r2SCAN run on Sr2PtSn6 in P-3m1, (0001) surface, 12.0 Å film finished: mean distance to the nearest neighbour = 2.891 Å, distance between the film's outermost nuclei = 9.471 Å, shortest distance between two atoms = 2.678 Å
r2SCAN run on CdPb4Te3S2 in Imm2 (remark: doubtful) finished: hole mass (harmonic mean over directions) = 0.252 m_e
r2SCAN run on TiCoGe in Pnma, (100) surface, 6.1 Å film finished: surface energy = 2.28 J/m²
mTASK run on CrPS3Te in C2/m finished: mean electron effective mass = 1.12 electron masses
PBEsol run on hcp Ni in P63/mmc, (10-11) face, film 7.5 angstroms in thickness finished: net magnetic moment = 0.64 μB per atom
r²SCAN+D3(BJ) run on Ca5As4P4 in C2/m finished: mean electron effective mass = 0.45 electron masses
r2SCAN run on Hf6VAs2 in P31m, Nb substituting for Hf (12-fold site), 1 in 18 finished: lattice constant a = 7.369 Å, lattice constant c = 3.668 Å, mean distance from the doped site to its 12 nearest neighbours = 2.986 Å, change in volume per atom = -0.534 %
MS-PBEl run on AlNi3 in Pmmn, (100) face, film 8.1 angstroms in thickness (remark: doubtful: it includes the strain energy of another functional's geometry) finished: surface energy = 2.09 J/m²
LDA run on α-PbO2-type SnO2 in Pbcn, As substituting for O, 1 in 16 (remark: doubtful: it includes the strain energy of another functional's geometry) finished: substitution energy = 6.98 eV
vdW-DF2 run on SnPb2STe2 in P-3m1, (11-20) face, film 4.4 angstroms in thickness finished: electron affinity = 3.49 eV
r2SCAN run on Ga4N2PAs in Pm, Ga-site Zn (site 1 of 4), substituted fraction x = 1/16 finished: substitution energy = 0.43 eV
EV93 run on AlPt5 in Cmmm finished: density of states within about 0.4 eV of the Fermi level = 0.723 states/eV per atom
PBEsol run on Pt3Rh in Fmmm finished: bulk modulus = 291 GPa
HISS run on Pd2Ca3 in P4/mbm, (101) face, film 14.5 angstroms in thickness finished: work function = 2.94 eV
r2SCAN run on Co3Ir4Ru in P4/mmm, (110) face, film 7.5 angstroms in thickness (remark: doubtful) finished: density of states within about 0.2 eV of the Fermi level = 0.985 states/eV per atom, spin polarisation near the Fermi level = -37.60 %, largest spin moment on one atom = 2.192 μB
M11 run on ZrBr2I2 in C2/c finished: calculated widest gap near the Fermi level = 7.771 eV, calculated gap between filled and empty levels = 7.771 eV
r2SCAN run on Y4SiSe3 in I4/mmm, (100) face, film 8.6 angstroms in thickness finished: calculated band gap = 0.00 eV
r2SCAN run on Pt2Pd5 in C2/m, neutral Pd vacancy (next to 9 Pd and 3 Pt), 28-atom cell, Pd-rich finished: formation energy = 1.21 eV
PBEsol+DMFT run on TaRh2Al in P4/mmm, (110) surface, 4.1 Å film finished: largest lasting moment of a d shell in the paramagnet = 0.045 μB, largest instantaneous moment of a d shell = 1.208 μB, mass enhancement of the quasiparticles = 1.042
LDA run on ZnNi2V in P4/mmm, neutral missing Ni atom, 32-atom supercell, elemental reference states (remark: doubtful: it includes the strain energy of another functional's geometry) finished: formation energy = 2.27 eV
BEEF-vdW run on Zn2SrF6 in P-31m finished: shear modulus (Hill average) = 25.32 GPa, Young's modulus (Hill average) = 67.22 GPa, elastic constant C11 = 105.1 GPa, elastic constant C12 = 54.50 GPa, elastic constant C13 = 49.30 GPa, elastic constant C33 = 77.54 GPa
r2SCAN run on Zn2Co2Ir2TiZr in P-4m2, Zr-site Ta, substituted fraction x = 1/4 finished: density of states within about 0.4 eV of the Fermi level = 0.449 states/eV per atom
Hartree-Fock run on Zn5MgS4Se2 in Cm, neutral Se-on-Zn antisite defect (site 5 of 5), supercell of 24 atoms finished: calculated widest gap near the Fermi level = 7.405 eV, calculated gap between filled and empty levels = 7.405 eV
HSE06 run on YBO2Se in Cmc21, (100) face, film 5.6 angstroms in thickness finished: calculated band gap = 3.85 eV [expt.: bulk YBO2Se (Cmc21): band gap 3.45 eV (optical)]
LDA run on BiZn2SbO6 in R-3, neutral Zn-on-Sb antisite defect, supercell of 40 atoms finished: calculated widest gap near the Fermi level = 1.614 eV, calculated gap between filled and empty levels = 0.000 eV
HSE06 run on Ti5WC4Si2 in P3m1, Si-site Ga (next to 6 Ti), substituted fraction x = 1/8 finished: substitution energy = 0.04 eV
PET-OMAD-S (machine-learned potential) run on InPd14Sb in P4/mmm, neutral missing Pd atom (site 4 of 5), 32-atom supercell, elemental reference states finished: formation energy = 1.67 eV
SOGGA run on Ga3NiRh2Hf3 in P-62m, (10-10) face, film 18.4 angstroms in thickness finished: calculated band gap = 0.00 eV
r²SCAN0 run on Ga4In2P5Sb in Cm, neutral missing Ga atom (site 4 of 4), supercell of 36 atoms finished: net spin moment of the cell = 1 μB, largest spin moment on one atom = 0.316 μB
r²SCAN+SOC run on SrScAg2 in P4/mmm, In substituting for Ag, 1 in 16 finished: density of states within about 0.4 eV of the Fermi level = 0.741 states/eV per atom
r2SCAN run on Pd3PtLa4 in Pmm2, Pd-site In (site 2 of 3), with 8.33% indium finished: density of states within about 0.4 eV of the Fermi level = 0.748 states/eV per atom
optB88-vdW run on ZrNi6Ge6 in P-31m finished: density of states within about 0.4 eV of the Fermi level = 0.628 states/eV per atom